Calculated properties

Calculations on Co8Ge3Si (Pmm2) with MACE-MPA-0 (machine-learned potential) yield a V/N of 11 A^3/atom.
Calculations on TiSiN (I41md) (+1.6% biaxial strain in the (001) plane) with PBE yield a V/N of 12 A^3/atom.
Calculations on Ca3BiTaO7 (I4mm) (at 0.5 GPa) with PBE+D3(BJ) yield a V/N of 16 A^3/atom.
Calculations on tantalum niobium carbide (TaNbC$_{2}$) (R-3m) (biaxially strained by +2.4% in the (0001) plane) with MACE-MPA-0 (machine-learned potential) yield a V/N of 12 A^3/atom.
Calculations on tantalum chromium molybdenum carbide (TaCrMoC$_{3}$) (P3m1) (biaxially strained by -1% in the (0001) plane) with MACE-MPA-0 (machine-learned potential) yield a V/N of 10 A^3/atom.
As measured, Ag (Fm-3m) has a volume of 17.05 Å³/atom (293 K, diffraction). With SevenNet-l3i5 (machine-learned potential), we obtain for bcc silver a V/N of 18 A^3/atom.
With PBE, we obtain for BAlAs2 (P-4m2) a V/N of 19 A^3/atom.
Experiment gives unstrained CuGaO2 (Pna21) a volume of 11.90 Å³/atom (293 K, diffraction). With PBEsol, we obtain for β-copper gallium oxide (biaxially strained by -0.5% in the (100) plane) a V/N of 12 A^3/atom.